DFT (r2SCAN) gives tetragonal aluminum tantalum oxide AlTa2O6 (P4_2/mnm) a bulk modulus B of 259 GPa. DFT (r2SCAN) predicts that hexagonal hafnium tantalum gallium carbide HfTaGaC (P6_3mc) has a bulk modulus B of 182 GPa. In experiments on SrTe (Fm-3m), the bulk modulus is 40 GPa (powder, high-pressure X-ray diffraction). r2SCAN+rVV10 gives CsCl-type SrTe (Pm-3m) a bulk modulus B of 40 GPa. r2SCAN+rVV10 predicts that monoclinic Ba-In-Bi compound Ba3In4Bi4 (C2/m) has a bulk modulus B of 34 GPa. DFT (r2SCAN) predicts that orthorhombic Li-Ag-In compound LiAg14In (Amm2) has a bulk modulus B of 94 GPa. DFT (r2SCAN) predicts that orthorhombic silver zinc indium selenide AgZnInSe3 (C222_1) has a bulk modulus B of 56 GPa. r2SCAN+U predicts that CaCoTi(PO4)3 (R3c) has a bulk modulus B of 135 GPa. DFT (r2SCAN) predicts that monoclinic yttrium scandium oxide YSc2O4 (Pm) has a bulk modulus B of 166 GPa. r2SCAN+rVV10 predicts that tetragonal ZnBeSi2As4 (I-4) has a bulk modulus B of 82 GPa. DFT (r2SCAN) predicts that Y3HfO6 (P21/m) has a bulk modulus B of 151 GPa. DFT (r2SCAN) predicts that orthorhombic Hf2Sb3Te (Pnnm) has a bulk modulus B of 85 GPa. DFT (r2SCAN) gives orthorhombic Sc-Mn-Ga compound Sc3Mn2Ga6 (Pnma) a bulk modulus B of 87 GPa. DFT (PBEsol) predicts that triclinic palladium germanide Pd4Ge (P-1) has a bulk modulus B of 186 GPa. DFT (PBEsol) predicts that tetragonal V-Mo-Al compound V4Mo3Al (P4/mmm) has a bulk modulus B of 217 GPa. DFT (r2SCAN) predicts that orthorhombic Ag-Cd-In compound Ag2CdIn (Pmm2) has a bulk modulus B of 78 GPa. r2SCAN+U predicts that rhombohedral NiRbAsO4 (R-3) has a bulk modulus B of 63 GPa.